Simulation summary

At the HSE06+D3 level, SbSe2 (C2/m) ((001) plane strained biaxially by +2%) shows a calculated smallest valence-to-conduction band gap at the same k-point of 1.273 eV, a strain-induced change in total energy of 5.987 meV atom⁻¹ and an avg. in-plane stress (+ = tension) of 1.748 GPa.
At the r2SCAN level, Zn7S5SeTe (R3m) (+1% uniaxial strain along [0001]) shows a calculated smallest valence-to-conduction band gap at the same k-point of 0.627 eV.
At the HSE06 level, Pb2H2Cl4 (P21/c) shows a calculated smallest valence-to-conduction band gap at the same k-point of 2.020 eV and a direction-averaged hole mass m_h (harmonic mean) of 1.249 m0.
At the evGW0@r²SCAN level, Y4GaScN6 (C2/m) shows a calculated smallest valence-to-conduction band gap at the same k-point of 2.139 eV.
According to SCAN0, GeSi5 (P2/c) has a calculated smallest valence-to-conduction band gap at the same k-point of 1.843 eV.
At the HSE06 level, germanium ditelluride (I-42d) shows a calculated smallest valence-to-conduction band gap at the same k-point of 0.755 eV.
When BaSnO3 (Pm-3m) is measured, the shear modulus is 99.9 GPa (ceramic, 298 K, 95% dense) and the Young's modulus is 244 GPa (ceramic, 298 K, 95% dense). When BaSnO3 (cubic perovskite, Pm-3m) is measured, the smallest direct gap is 3.1 eV (single crystal, optical transmission). At the HSE06 level, BaSnO3 (R-3m) shows a calculated smallest valence-to-conduction band gap at the same k-point of 4.150 eV, a G_Hill of 37.86 GPa, an E_VRH of 101.3 GPa, a single-crystal elastic constant C11 of 174.6 GPa, a single-crystal elastic constant C12 of 61.41 GPa and a single-crystal elastic constant C13 of 58.42 GPa.
In experiments on Cu2ZnGeS4 (Pmn21), the smallest direct gap is 2.38 eV (300 K, electrolyte electroreflectance). At the M06 level, Cu2ZnGeS4 (Ama2) shows a calculated smallest valence-to-conduction band gap at the same k-point of 2.291 eV and a median of the energy distribution of optical transitions of 7.150 eV.
According to LAK, TlIn4I5 (R-3m) has a calculated smallest valence-to-conduction band gap at the same k-point of 1.739 eV.
In experiments on Bi2Se2Te (alloy, R-3m), the band gap is 0.25 eV (ARPES at 10-80 K). At the r²SCAN+D3(BJ) level, Bi2Se2Te (Pm) shows a calculated smallest valence-to-conduction band gap at the same k-point of 0.659 eV.
At the CAM-B3LYP level, Sn2GeSSe5 (P3m1) shows a calculated smallest valence-to-conduction band gap at the same k-point of 3.548 eV.
According to LDA, B4BiAsSb2 (Amm2) ((001) plane strained biaxially by +0.8%) has a calculated smallest valence-to-conduction band gap at the same k-point of 0.442 eV.